DFT results

With r2SCAN, we obtain for ZrTi2TaGe2 (No. 99) a basal-plane ρe-ph at 300 K of 25.70 μΩ-cm, a c-axis ρe-ph at 300 K of 67.52 μΩ-cm, an electron-phonon coupling constant λ of 0.384 and an electron mean free path λ (300 K) of 4.391 nm.
Calculations on Ti2CN (No. 141) with r2SCAN yield a basal-plane ρe-ph at 300 K of 12.82 μΩ-cm, a c-axis ρe-ph at 300 K of 21.42 μΩ-cm, an electron-phonon coupling constant λ of 0.419 and an electron mean free path λ (300 K) of 7.247 nm.
With r2SCAN, we obtain for Ni5SnSb (No. 123) (on the lattice of Pt5SnSb) a basal-plane ρe-ph at 300 K of 50.12 μΩ-cm, a c-axis ρe-ph at 300 K of 33.65 μΩ-cm, an electron-phonon coupling constant λ of 0.375 and an electron mean free path λ (300 K) of 3.942 nm.
With PBEsol, we obtain for LuNi2B2C (I4/mmm) (+1.5% uniaxial strain along [001], other dimensions held) a basal-plane ρe-ph at 300 K of 40.86 μΩ-cm, a c-axis ρe-ph at 300 K of 40.01 μΩ-cm, an electron-phonon coupling constant λ of 1.069 and an electron mean free path λ (300 K) of 3.106 nm. When unstrained LuNi2B2C (I4/mmm) is measured, the resistivity is 46.8 μΩ cm (single crystal, in the basal plane, 295 K, in-plane resistivity), the resistivity is 36 μΩ cm (single crystal, 300 K, dc transport) and the electron–phonon coupling constant is 1.14 (single crystal, by McMillan's formula, from Tc and the Debye temperature).
With PBEsol, we obtain for LaYSiSe (No. 160) (on the lattice of LaYGeSe) (remark: doubtful) a basal-plane ρe-ph at 300 K of 46.24 μΩ-cm, a c-axis ρe-ph at 300 K of 68.20 μΩ-cm, an electron-phonon coupling constant λ of 0.159 and an electron mean free path λ (300 K) of 10.70 nm.
Calculations on V2Ta3 (No. 166) (on the lattice of V2Mo3) with PBEsol yield a basal-plane ρe-ph at 300 K of 21.91 μΩ-cm, a c-axis ρe-ph at 300 K of 18.57 μΩ-cm, an electron-phonon coupling constant λ of 0.837 and an electron mean free path λ (300 K) of 3.085 nm.
Calculations on YNi2Zn (R-3m) with r2SCAN yield a basal-plane ρe-ph at 300 K of 11.33 μΩ-cm, a c-axis ρe-ph at 300 K of 32.98 μΩ-cm, an electron-phonon coupling constant λ of 0.291 and an electron mean free path λ (300 K) of 7.958 nm.
With r2SCAN, we obtain for SrMgPd2Ga (I-4m2) a basal-plane ρe-ph at 300 K of 11.11 μΩ-cm, a c-axis ρe-ph at 300 K of 17.48 μΩ-cm, an electron-phonon coupling constant λ of 0.315 and an electron mean free path λ (300 K) of 11.72 nm.
With PBEsol, we obtain for Pd5SnSi (No. 123) a basal-plane ρe-ph at 300 K of 14.04 μΩ-cm, a c-axis ρe-ph at 300 K of 10.18 μΩ-cm, an electron-phonon coupling constant λ of 0.117 and an electron mean free path λ (300 K) of 26.12 nm.
With r2SCAN, we obtain for Ti5MoSb2 (P-4m2) (remark: doubtful) a basal-plane ρe-ph at 300 K of 125.2 μΩ-cm, a c-axis ρe-ph at 300 K of 174.1 μΩ-cm, an electron-phonon coupling constant λ of 1.363 and an electron mean free path λ (300 K) of 0.861 nm.
With r2SCAN, we obtain for LiHf4InC2 (No. 187) a basal-plane ρe-ph at 300 K of 20.30 μΩ-cm, a c-axis ρe-ph at 300 K of 116.2 μΩ-cm, an electron-phonon coupling constant λ of 0.302 and an electron mean free path λ (300 K) of 7.071 nm.
With PBEsol, we obtain for BaRhSnGe2 (No. 107) (on the lattice of BaNiSnGe2) a basal-plane ρe-ph at 300 K of 20.76 μΩ-cm, a c-axis ρe-ph at 300 K of 17.84 μΩ-cm, an electron-phonon coupling constant λ of 0.304 and an electron mean free path λ (300 K) of 11.17 nm.
With PBEsol, we obtain for Cu3Ni (P63/mmc) (on the lattice of Cu3Al) a basal-plane ρe-ph at 300 K of 5.073 μΩ-cm, a c-axis ρe-ph at 300 K of 4.104 μΩ-cm, an electron-phonon coupling constant λ of 0.125 and an electron mean free path λ (300 K) of 19.97 nm. Experiment gives unstrained Cu0.75Ni0.25 (alloy, Fm-3m) a resistivity of 30.6 μΩ cm (polycrystal, 293 K, annealed, nominal composition).
Calculations on Cu2InSb2 (No. 164) with r2SCAN yield a basal-plane ρe-ph at 300 K of 13.41 μΩ-cm, a c-axis ρe-ph at 300 K of 21.06 μΩ-cm, an electron-phonon coupling constant λ of 0.490 and an electron mean free path λ (300 K) of 9.012 nm.
With r2SCAN, we obtain for HfTi3Cu2 (No. 99) a basal-plane ρe-ph at 300 K of 31.21 μΩ-cm, a c-axis ρe-ph at 300 K of 55.37 μΩ-cm, an electron-phonon coupling constant λ of 0.346 and an electron mean free path λ (300 K) of 5.971 nm.
With PBEsol, we obtain for Ru2Cu (No. 155) (on the lattice of Ru2Pt) (remark: doubtful) a basal-plane ρe-ph at 300 K of 130.8 μΩ-cm, a c-axis ρe-ph at 300 K of 169.3 μΩ-cm, an electron-phonon coupling constant λ of 1.088 and an electron mean free path λ (300 K) of 1.091 nm.
With PBEsol, we obtain for bcc tantalum (+2.4% uniaxial strain along [111]) (remark: doubtful: two programs disagree under PBEsol) a basal-plane ρe-ph at 300 K of 13.75 μΩ-cm, a c-axis ρe-ph at 300 K of 13.60 μΩ-cm and an electron-phonon coupling constant λ of 1.012. In experiments on unstrained Ta (Im-3m), the resistivity is 12.45 μΩ cm (293 K) and the electron–phonon coupling constant is 0.69 (tunnelling). In experiments on unstrained Ta (bcc, Im-3m), the resistivity is 12.5 μΩ cm (298 K).
Calculations on PtPd3 (P-6m2) with r2SCAN yield a basal-plane ρe-ph at 300 K of 17.32 μΩ-cm, a c-axis ρe-ph at 300 K of 30.07 μΩ-cm, an electron-phonon coupling constant λ of 0.759 and an electron mean free path λ (300 K) of 3.716 nm.
Calculations on Ta4SbC2As (No. 187) with r2SCAN yield a basal-plane ρe-ph at 300 K of 39.01 μΩ-cm, a c-axis ρe-ph at 300 K of 37.08 μΩ-cm, an electron-phonon coupling constant λ of 0.731 and an electron mean free path λ (300 K) of 4.293 nm.
Calculations on Ru2Ni (P-3m1) (+0.8% biaxial strain in the (0001) plane) with r2SCAN yield a basal-plane ρe-ph at 300 K of 15.34 μΩ-cm, a c-axis ρe-ph at 300 K of 23.17 μΩ-cm, an electron-phonon coupling constant λ of 0.797 and an electron mean free path λ (300 K) of 3.055 nm.
Calculations on Zr3V3N4 (No. 155) with r2SCAN (remark: doubtful) yield a basal-plane ρe-ph at 300 K of 134.9 μΩ-cm, a c-axis ρe-ph at 300 K of 167.0 μΩ-cm, an electron-phonon coupling constant λ of 1.234 and an electron mean free path λ (300 K) of 1.327 nm.
With r2SCAN, we obtain for Ti2InAlC (No. 123) a basal-plane ρe-ph at 300 K of 44.74 μΩ-cm, a c-axis ρe-ph at 300 K of 43.67 μΩ-cm, an electron-phonon coupling constant λ of 0.554 and an electron mean free path λ (300 K) of 3.189 nm.
With r2SCAN, we obtain for SrY3Zn2 (No. 123) (on the lattice of SrCa3Zn2) a basal-plane ρe-ph at 300 K of 84.43 μΩ-cm, a c-axis ρe-ph at 300 K of 145.0 μΩ-cm, an electron-phonon coupling constant λ of 0.717 and an electron mean free path λ (300 K) of 1.815 nm.
With r2SCAN, we obtain for PtPdAgGa (No. 99) (on the lattice of PtPdAgAl) a basal-plane ρe-ph at 300 K of 4.990 μΩ-cm, a c-axis ρe-ph at 300 K of 3.793 μΩ-cm, an electron-phonon coupling constant λ of 0.186 and an electron mean free path λ (300 K) of 28.24 nm.
With PBEsol, we obtain for GeCu3 (P63/mmc) a basal-plane ρe-ph at 300 K of 7.935 μΩ-cm, a c-axis ρe-ph at 300 K of 6.714 μΩ-cm, an electron-phonon coupling constant λ of 0.292 and an electron mean free path λ (300 K) of 13.08 nm.
Calculations on YPd2Al (No. 166) with r2SCAN yield a basal-plane ρe-ph at 300 K of 9.953 μΩ-cm, a c-axis ρe-ph at 300 K of 25.54 μΩ-cm, an electron-phonon coupling constant λ of 0.408 and an electron mean free path λ (300 K) of 8.298 nm.
With r2SCAN, we obtain for MoRu3 (I4/mmm) a basal-plane ρe-ph at 300 K of 15.32 μΩ-cm, a c-axis ρe-ph at 300 K of 12.85 μΩ-cm, an electron-phonon coupling constant λ of 0.707 and an electron mean free path λ (300 K) of 5.195 nm.
With r2SCAN, we obtain for Zr6AlO (R-3) a basal-plane ρe-ph at 300 K of 133.7 μΩ-cm, a c-axis ρe-ph at 300 K of 74.88 μΩ-cm, an electron-phonon coupling constant λ of 0.600 and an electron mean free path λ (300 K) of 1.881 nm.
With PBEsol, we obtain for Sr4MgAg (P4/mmm) (on the lattice of Ca4MgAg) a basal-plane ρe-ph at 300 K of 26.51 μΩ-cm, a c-axis ρe-ph at 300 K of 34.68 μΩ-cm, an electron-phonon coupling constant λ of 0.313 and an electron mean free path λ (300 K) of 6.061 nm.
Calculations on ZrMo3Ga2C2 (No. 156) with r2SCAN yield a basal-plane ρe-ph at 300 K of 36.99 μΩ-cm, a c-axis ρe-ph at 300 K of 361.3 μΩ-cm, an electron-phonon coupling constant λ of 0.791 and an electron mean free path λ (300 K) of 2.910 nm.
Calculations on Ca2Pd3Si (No. 166) with r2SCAN yield a basal-plane ρe-ph at 300 K of 16.46 μΩ-cm, a c-axis ρe-ph at 300 K of 7.810 μΩ-cm, an electron-phonon coupling constant λ of 0.157 and an electron mean free path λ (300 K) of 19.80 nm.
With r2SCAN, we obtain for Mg4LaGa3 (P4/mmm) a basal-plane ρe-ph at 300 K of 13.24 μΩ-cm, a c-axis ρe-ph at 300 K of 25.59 μΩ-cm, an electron-phonon coupling constant λ of 0.265 and an electron mean free path λ (300 K) of 13.45 nm.